DFT results

| Crystal | Symmetry | System | Theory | Remark | Result | lab value |
|---|---|---|---|---|---|---|
| rhombohedral GeBi$_{2}$Te$_{4}$ | R3m, No. 160 | - | SevenNet-0 (machine-learned potential) | doubtful: it includes the strain energy of another functional's geometry | E$_{f}$ -0.21 eV atom⁻¹ | GeBi2Te4 (R-3m): formation enthalpy -149.8 kJ/mol (powder, 298 K, EMF of concentration cells) |
| hexagonal NdMn$_{6}$Ge$_{6}$ | P6/mmm, No. 191 | - | GGA-PBE | - | a-axis length 5.229 Å; unit-cell parameter c 8.181 Å | - |
| Ni3Sb | Pm-3m | - | LDA | - | density of states within about 0.2 eV of the Fermi energy 0.929 states/eV per atom; ⟨v$_{F}$⟩ 2.530 10⁵ m/s | - |
| ScGe$_{2}$SbSe$_{5}$ | - | ultrathin sheet, ε$_{biax}$ = +1.5% in plane | GGA-PBEsol | - | average nearest-neighbor distance 2.744 Å; distance between the outermost atomic planes 12.79 Å; shortest Se–X distance (X in the first shell) 2.616 Å; d$_{max}$ from Se to its first coordination shell 2.983 Å | - |
| LaNbO4 | I41/a | +1% biaxial strain in the (001) plane | GGA-PBE | - | effective mass of electrons 3.34 m_0 | - |
| monoclinic TaNb$_{2}$CN$_{2}$ | C2/m, No. 12 | under an applied pressure of 8 GPa | GGA-PBE | - | V/N 10.7 Å3/atom | - |
| InAl3O6 | Cm | - | MACE-MPA-0+D3(BJ) (machine-learned potential) | - | bulk modulus B 148 GPa | - |
| niggliite (PtSn) | - | [0001] axis strained uniaxially by -0.5% | LAK | - | calculated band gap 0.00 eV | unstrained PtSn (B8_1, P63/mmc): band gap 0 eV (a metal, no gap) |
| PdNiCuAg | Cm | - | SevenNet-l3i5 (machine-learned potential) | - | V/N 14.2 Å3/atom | - |
| LaIr3GeSi | P6/mmm | -4.5% biaxial strain in the (0001) plane | LAK | - | density of states within about 0.4 eV of the Fermi energy 0.320 states/eV per atom | - |
| tetragonal ordered In$_{0.5}$Ga$_{0.5}$P | P-4m2, No. 115 | cell parameters taken from InGaAs$_{2}$ | LDA (VWN) | doubtful: the gap is so narrow that the bands may be crossed or inverted | calculated lowest direct bandgap 0.088 eV | unstrained In0.5Ga0.5P (alloy, F-43m): band gap 1.9 eV (298 K, direct, disordered, lattice-matched to GaAs, spectroscopic ellipsometry) |
| orthorhombic ordered Ge$_{0.5}$Si$_{0.5}$O$_{2}$ | Cmmm, No. 65 | [100] axis strained uniaxially by +2% | GGA-PBEsol | - | a-axis length 6.183 Å; b lattice parameter 6.142 Å; unit-cell parameter c 2.766 Å; mass per unit volume 5.207 g/cm³; average nearest-neighbor distance 1.820 Å; shortest Si–X distance (X in the first shell) 1.790 Å | - |